Computed values

SbTe (P-3m1), Sb-site As (site 1 of 3), dopant: As, 4.17%
functional: PBE+D3(BJ)
unit cell dimension a: 4.288 angstrom
c-axis lattice parameter: 23.28 angstrom
mean dopant–neighbour distance over the 6 closest atoms: 2.973 angstrom
volumetric strain based on volume per atom: -0.566 %

copper diphosphide (P2₁/c)
functional: MACE-MPA-0 (machine-learned potential)
formation energy per atom: -0.1 eV per atom
measured: formation enthalpy = -121 kJ/mol (298.15 K)

lead sulfide, two-dimensional structure
functional: DFT-PBE
effective mass of electrons: 0.16 m_0

TaTiC₂ (Pmm2), neutral C vacancy (next to 2 Ta and 4 Ti), 32-atom supercell, elemental reference states
functional: SevenNet-l3i5 (machine-learned potential)
formation energy E_f: -0.7 eV

ZrCrRu2 (P4/mmm), (110) surface, 8.9 Å film
functional: DFT-PBE
average nearest-neighbour interatomic distance: 2.602 angstrom
film thickness (nucleus to nucleus): 7.067 angstrom
closest atom–atom distance: 2.539 angstrom

NiPt₂Fe(110) surface (Pmmm), slab thickness = 8.6 Å
functional: RPBE
WF: 4.8 eV

B1 indium nitride(001) surface, slab thickness = 9.3 Å
functional: DFT-PBE
WF: 4.2 eV

L12-ordered PtFe₃
functional: revPBE
DOS near EF (about ±0.2 eV): 1.046 states/eV per atom
mean Fermi speed: 3.267 10⁵ m/s
near-EF spin polarization: -59.30 %
largest atomic spin magnetic moment: 2.720 Bohr magnetons
measured: ordered moment = 2.7 μB (for Fe)

HgZnCd₂Mg₂Te₆ (C2)
functional: DFT-r2SCAN
unit cell dimension a: 6.459 angstrom
b lattice parameter: 19.32 angstrom
c-axis lattice parameter: 6.461 angstrom
β angle of the conventional unit cell: 90.07 degrees

TiZrHfN₃ (Imm2), neutral Hf vacancy, 30-atom supercell, elemental reference states
functional: SevenNet-0 (machine-learned potential)
formation energy E_f: 3.3 eV

MgBaC₂O₆(11-20) surface (R-3m), slab thickness = 7.6 Å
functional: DFT-r2SCAN
EA: 2.4 eV

Mg₂PCl (P3m1), neutral Cl vacancy, supercell of 36 atoms
functional: HSE06@PBE
calculated maximum bandgap in the neighbourhood of the Fermi energy: 0.871 eV
calculated E_LUMO − E_HOMO: 0.696 eV
net spin magnetic moment per cell: 1 Bohr magnetons
largest atomic spin magnetic moment: 0.050 Bohr magnetons

Hg₃Cd₃SSe₅ (P3m1), neutral interstitial S, 36-atom supercell, elemental reference states
functional: DFT-r2SCAN
formation energy E_f: 1.2 eV

PdPtSiGe (Pmc21)
functional: LAK
DOS near EF (about ±0.4 eV): 0.250 states/eV per atom

PtPdSi2 (P21/m), In substituting for Si (site 1 of 2), under -3% of biaxial strain in the (010) plane (on the ordered crystal's own axes), 1 in 16
functional: DFT-PBEsol
DOS near EF (about ±0.4 eV): 0.219 states/eV per atom

Zn₃MgO₄ (P3m1)
functional: DFT-HSE06
calculated maximum bandgap in the neighbourhood of the Fermi energy: 2.929 eV
calculated E_LUMO − E_HOMO: 2.929 eV
measured: Zn3MgO4 (alloy, P63mc): band gap = 3.83 eV (film, optical absorption)

body-centered cubic molybdenum(110) surface, slab thickness = 8.9 Å
functional: DFT-PBE
surface energy per unit area: 2.9 J/m²
measured: Mo (bcc, Im-3m): mean surface energy = 2.2 J/m²

Pb₄S₂SeTe (P2/m)
functional: DFT-PBE
remark: doubtful
effective mass of electrons: 0.14 m_0

MoNbAs₂(010) surface (P2₁/m), slab thickness = 6.9 Å
functional: PW91
DOS near EF (about ±0.2 eV): 0.668 states/eV per atom

AgNi(110) surface (Pm-3m), slab thickness = 4.2 Å
functional: DFT-PBE
magnetic moment: 0.3 Bohr magnetons per atom

lutetium oxyfluoride (R-3m)
functional: LDA (VWN)
calculated band gap: 4.9 eV

ZnMgGe₂O₆ (Cm)
functional: DFT-PBE
remark: doubtful
mh* (harmonic average over directions): 4.258 m_0

VTiSi₄(010) surface (Amm2), slab thickness = 3.5 Å
functional: DFT-PBEsol
WF: 4.6 eV

NbTaYLaO₈ (C2)
functional: DFT (LDA)
mixing enthalpy with respect to C2 LaYTa₂O₈ and C2 LaYNb₂O₈: 0.524 meV per atom
mh* (harmonic average over directions): 1.784 m_0

Cd2SSe (P3m1), (11-20) surface, 8.6 Å film
functional: revPBE+D3(BJ)
remark: doubtful: it includes the strain energy of another functional's geometry
surface energy per unit area: 0.5 J/m²

LuYO₃(11-20) surface (P3m1), slab thickness = 5.5 Å
functional: DFT-PBE
calculated direct gap Eg,dir: 2.318 eV

AlGaSr (P-6m2)
functional: DFT-PBEsol
unit cell dimension a: 4.392 angstrom
c-axis lattice parameter: 4.715 angstrom
mass density: 3.887 g/cm3
average nearest-neighbour interatomic distance: 2.844 angstrom
closest atom–atom distance: 2.535 angstrom

FeB-type hafnium monosilicide(010) surface, slab thickness = 5.6 Å
functional: DFT-PBEsol
WF: 3.9 eV

MgZnO2 (Cmmm), (100) surface, 11.6 Å film
functional: DFT-PBEsol
average nearest-neighbour interatomic distance: 1.913 angstrom
film thickness (nucleus to nucleus): 10.66 angstrom
closest atom–atom distance: 1.885 angstrom

TiWN2 (P-6m2), (11-20) surface, 5.7 Å film
functional: DFT-PBEsol
calculated band gap: 0.0 eV

In₂Pd, (010)-cut slab, thickness ≈ 7 Å, indexed as {100} in the underlying tetragonal cell, Ga substituted for the outermost In
functional: WC
remark: doubtful
DOS near EF (about ±0.2 eV): 0.362 states/eV per atom

C54-titanium disilicide(001) surface, slab thickness = 8.6 Å
functional: DFT-PBE
average nearest-neighbour interatomic distance: 2.515 angstrom
film thickness (nucleus to nucleus): 6.446 angstrom
closest atom–atom distance: 2.487 angstrom